Simulation summary

When AlScN$_{2}$ (Pmmn, No. 59) is calculated with PET-OMat-S (machine-learned potential), the average volume per atom is 10.1 Å3/atom.
We ran PBEsol on TaRuBa$_{2}$O$_{6}$ (Fm$\bar{3}$m, No. 225) and found that its crystallographic density D$_{x}$ is 8.322 g/cc, its mean nearest-neighbour (NN) spacing is 2.165 Å, its a-axis length is 8.046 Å and its mean bond length between the Ru site and its 6 nearest neighbours is 2.033 Å.
When SnRb$_{4}$S$_{4}$ (P$\bar{4}$3m, No. 215) (in the Cs$_{4}$SnS$_{4}$ lattice) is calculated with PET-MAD-S 1.6 (machine-learned potential), the incompressibility is 6 GPa.
We ran PBE on MnAl3BC2 (P63/mmc) and found that its magnetic moment is 0.35 μ_B/atom.
When InSc$_{7}$N$_{8}$ (P2/m, No. 10) (pressure: 6 GPa) is calculated with r2SCAN, the calculated min. direct gap is 0.752 eV.
When NiPS3 (C2/m) (-1% biaxial strain in the (001) plane) is calculated with LDA, the largest local magnetic moment (spin contribution) is 0.937 μ_B. As measured, unstrained NiPS3 (monoclinic layered honeycomb, C2/m) has an ordered moment of 1.05 μB (for Ni, quoted from earlier experiment).
We ran PBE on InScO$_{3}$ (R32, No. 155) (remark: doubtful) and found that its hole effective mass (harmonic mean over directions) is 1.441 m_0.
When Co (Im-3m) is calculated with PBE, the electronic DOS in a window of about ±0.2 eV centered on the Fermi energy is 1.500 states/eV per atom, the average electron speed at the Fermi level is 3.192 10⁵ m/s, the degree of spin polarisation around E$_{F}$ is -80.61 % and the largest local magnetic moment (spin contribution) is 1.741 μ_B. In experiments on Co (Im-3m), the ordered moment is 1.7 μB (film, for Co).